First-principles data

We ran HSE12s on Sr2CaInN in P4/mmm (remark: without LO-TO splitting) and found that its highest Γ-point phonon frequency is 282 cm-1. When YZr4O9 in P1 is calculated with PET-OMat-S (machine-learned potential) (remark: without LO-TO splitting), the highest Γ-point phonon frequency is 588 cm-1. When CuAsN2 in I-42d is calculated with PBEsol (remark: without LO-TO splitting), the highest Γ-point phonon frequency is 704 cm-1. We ran PBEsol on GaNbO4 in C2/m (-1.5% biaxial strain in the (001) plane) (remark: without LO-TO splitting) and found that its highest Γ-point phonon frequency is 907 cm-1. We ran SevenNet-0+D3(BJ) (machine-learned potential) on GaBrI2 in P-1 (remark: without LO-TO splitting) and found that its highest Γ-point phonon frequency is 285 cm-1. When AgIr7 in P4/mmm (-1% biaxial strain in the (110) plane) is calculated with r2SCAN (remark: without LO-TO splitting), the highest Γ-point phonon frequency is 211 cm-1. We ran HSE06+D3(BJ) on 1T-VS2 in P-3m1 (+1.2% uniaxial strain along [11-20]) (remark: without LO-TO splitting) and found that its highest Γ-point phonon frequency is 439 cm-1. Experiment gives unstrained VS2 (P-3m1) a highest zone-centre phonon of 390 cm⁻¹ (powder, 5 K, far-infrared absorption in a CsI pellet). When BaZnGe in P63/mmc (+2.4% biaxial strain in the (0001) plane, other dimensions held) is calculated with r2SCAN (remark: without LO-TO splitting), the highest Γ-point phonon frequency is 169 cm-1. When L12 MnNi3 (-1.6% biaxial strain in the (001) plane) is calculated with r2SCAN (remark: without LO-TO splitting), the highest Γ-point phonon frequency is 311 cm-1. We ran PBEsol on Ti2Cu2Si2AsP in P4mm (remark: without LO-TO splitting) and found that its highest Γ-point phonon frequency is 382 cm-1. When Pd2AgZn in Fm-3m (at 4 GPa) is calculated with BEEF-vdW (remark: without LO-TO splitting), the highest Γ-point phonon frequency is 193 cm-1. We ran PBEsol on CaPtGe in Imm2 (at 4.5 GPa) (remark: without LO-TO splitting) and found that its highest Γ-point phonon frequency is 251 cm-1. We ran HSE06 on ordered Mo0.25W0.75 in Immm (remark: without LO-TO splitting) and found that its highest Γ-point phonon frequency is 269 cm-1. We ran PET-MAD-S 1.6 (machine-learned potential) on SnGe3Pb8 in P3m1 (remark: without LO-TO splitting) and found that its highest Γ-point phonon frequency is 182 cm-1. When Ni4AgAl5 in P4/mmm is calculated with PBEsol (remark: without LO-TO splitting), the highest Γ-point phonon frequency is 371 cm-1. When SrLaAu2P2 in P-3m1 is calculated with HSE06 (remark: without LO-TO splitting), the highest Γ-point phonon frequency is 255 cm-1. We ran r2SCAN on Ru2Rh in P-6m2 (remark: without LO-TO splitting) and found that its highest Γ-point phonon frequency is 264 cm-1. We ran HSE06 on Ba2LuPO6 in Fm-3m (remark: without LO-TO splitting) and found that its highest Γ-point phonon frequency is 780 cm-1. When KBrCl2 in P63/mmc is calculated with LDA (remark: without LO-TO splitting), the highest Γ-point phonon frequency is 314 cm-1. When CrCo3 in Pm-3m is calculated with PBEsol (remark: without LO-TO splitting), the highest Γ-point phonon frequency is 269 cm-1. We ran HSE06 on Zn4SSeTe2 in R3m (remark: without LO-TO splitting) and found that its highest Γ-point phonon frequency is 305 cm-1. When TeS in P1 (-1% biaxial strain in the (001) plane) is calculated with r2SCAN (remark: doubtful: it relaxed to a cell whose proportions differ from the given one's by over 8%; without LO-TO splitting), the highest Γ-point phonon frequency is 428 cm-1. We ran PBEsol on AuMg4 in I4/mmm (remark: without LO-TO splitting) and found that its highest Γ-point phonon frequency is 273 cm-1. When Ti3SiC in Pm-3m is calculated with PBEsol (remark: without LO-TO splitting), the highest Γ-point phonon frequency is 724 cm-1. When ordered Sr0.5Ca1.5Ga in P4mm is calculated with PET-MAD-S 1.6 (machine-learned potential) (remark: without LO-TO splitting), the highest Γ-point phonon frequency is 176 cm-1. When EuAgSF in P4/nmm is calculated with SevenNet-l3i5 (machine-learned potential) (remark: without LO-TO splitting), the highest Γ-point phonon frequency is 277 cm-1. We ran r2SCAN on BaSrAg2P2 in P-3m1 (-3.6% biaxial strain in the (0001) plane, other dimensions held) (remark: without LO-TO splitting) and found that its highest Γ-point phonon frequency is 282 cm-1. When eta-AuSn4 in Ccce (+0.8% uniaxial strain along [100]) is calculated with PBEsol (remark: without LO-TO splitting), the highest Γ-point phonon frequency is 140 cm-1. We ran PBEsol on W3Ta in Pmm2 (remark: without LO-TO splitting) and found that its highest Γ-point phonon frequency is 245 cm-1. We ran PBEsol on HgO2 in Pa-3 (at 5 GPa) (remark: without LO-TO splitting) and found that its highest Γ-point phonon frequency is 810 cm-1. We ran PBEsol on Sc2RuNi in P4/mmm (at 20 GPa) (remark: without LO-TO splitting) and found that its highest Γ-point phonon frequency is 373 cm-1. We ran LDA on Ag3In2Ge in P6/mmm (remark: without LO-TO splitting) and found that its highest Γ-point phonon frequency is 216 cm-1.